First-principles data

* LiCuPdLa in R3m, rhombohedral: HISS+SOC average volume per atom 20.7 Å3/atom
* ordered AlP0.4As0.2Sb0.4 in Imm2, orthorhombic, P = 6 GPa: HSE06 average volume per atom 22.5 Å3/atom
* Al3Rh2W in P4/mmm, tetragonal: vdW-DF-cx density of states within about 0.2 eV of the Fermi energy 0.630 states/eV per atom
* L12 SnPd3 in Pm-3m, cubic: r²SCAN incompressibility 168 GPa
* magnesia in Fm-3m, cubic: MACE-MPA-0 (machine-learned potential) average volume per atom 9.6 Å3/atom; vs expt.: volume 9.33 Å³/atom (298 K, diffraction)
* Sn2SrRb2Te4 in C2/m, monoclinic: HSE06 average volume per atom 39.4 Å3/atom
* GaAl6Sb4As3 in R3m, +3% biaxial strain in the (0001) plane: PBEsol strain energy per atom 17.71 meV atom⁻¹, average in-plane normal stress (+ tensile, − compressive) 3.445 GPa
* SnPdSe4 in C2/m, monoclinic, initial space group C2/m: HSE06 electron effective mass m* 0.42 mₑ
* AgKC2N2 in R-3m, rhombohedral: MS2 calculated min. direct gap 3.814 eV
* SbGa3Se4Te2 in Cm: HSE06 calculated bandgap energy 1.37 eV
* Ga2LiSc2 in P4/mbm, tetragonal: HSE06 ΔE_f -0.49 eV atom⁻¹
* ZnPt4Co in P4/mmm, tetragonal: vdW-DF2 magnetization M 0.43 μB/atom
* CuCoCa2O4 in Immm, orthorhombic, 50% unlike-species pairs, Immm ordering: r2SCAN+rVV10 (remark: doubtful: it includes the strain energy of another functional's geometry) ΔE_f -2.02 eV atom⁻¹
* CoV11 in Immm, orthorhombic, +2.4% uniaxial deformation along [001], cell otherwise fixed: PBEsol density of states within about 0.4 eV of the Fermi energy 1.311 states/eV per atom, strain energy per atom 6.073 meV atom⁻¹, tension-positive uniaxial stress 5.970 GPa
* Bi2Sb2STe5, sheet: r²SCAN E_vac − E_VBM 5.16 eV
* SnSi5Ge6 in P3m1, trigonal: LDA (remark: doubtful: it includes the strain energy of another functional's geometry) ΔE_f 0.07 eV atom⁻¹
* CoNiIr in P3m1: PBEsol average volume per atom 12.0 Å3/atom
* PtCd2O4 in Cmmm, orthorhombic, using the Ca2PtO4 cell parameters: HSE06 (remark: doubtful) calculated bandgap energy 1.72 eV
* half-Heusler BiNiY, (001)-plane biaxial strain: +2%: HSEsol calculated min. direct gap 0.786 eV
* C14H4Br10 in P-1: mBEEF calculated bandgap energy 3.20 eV
* Cu2Mg2Sr3As4 in P-3m1, trigonal: PBEsol average volume per atom 22.9 Å3/atom
* CaIrO3-type magnesium metagermanate, (001)-plane biaxial strain: +0.5%: rigid-ion Morse (force field) average volume per atom 9.5 Å3/atom; vs expt.: unstrained MgGeO3 (C2/c): volume 10.88 Å³/atom (293 K, diffraction)
* AgNi2Sc3 in P4/mmm, tetragonal, using the Sc3Pd2Ag cell parameters: HSE06 calculated bandgap energy 0.00 eV
* ordered In0.4Al0.6As0.2P0.8 in R3m, rhombohedral, (0001)-plane biaxial strain: +0.8%: PBEsol average volume per atom 23.1 Å3/atom